Simulation summary

Formula; Symmetry; Method; Remark; Result; expt.
CaSnS2 (calcium tin sulfide); P4/nmm, #129; vdW-DF3-opt2; -; "density 3.90 g/cm³; energy above competing phases 38 meV/atom"; -
intermetallic ZrGa2; Imma, #74; r²SCAN; -; "density 7.33 g/cm³; states at Fermi level 0.142 per eV per atom"; -
Cd3Ti4S8Cl6; P-3, #147; r²SCAN+D4; -; calculated Kane energy of the transition across the least direct gap 0.00 eV; -
CaLu2Te4 (calcium lutetium telluride); P2/m, #10; r²SCAN+rVV10; -; "density-of-states mass of the electrons 0.55 mₑ; electron mass in the lightest direction 0.22 mₑ; electron mass in the heaviest direction 2.71 mₑ; electrons' distance to the next band at their edge 1.52 eV; density-of-states mass of the holes 0.64 mₑ; hole mass in the lightest direction 0.33 mₑ"; -
Sr3Zn3Sb4 (strontium zinc antimonide); I-43d, #220; HSE06; -; "calculated least direct gap 0.89 eV; calculated band gap with spin-orbit coupling 0.69 eV"; -
enargite-type copper selenophosphate; -; HSE06; -; calculated least direct gap 1.07 eV; band gap = 1.35 eV (optical band gap)
sodium magnesium trifluoride; Cmcm, #63; r²SCAN; without LO-TO splitting; top optical phonon 503 cm-1; -
NiAs-type BaO; P63/mmc; r²SCAN; -; "hole mass in the heaviest direction 1.80 mₑ; holes' distance to the next band at their edge 0.92 eV; electrons' least distance to the next band, among the states near their edge 2.28 eV; holes' least distance to the next band, among the states near their edge 0.00 eV"; -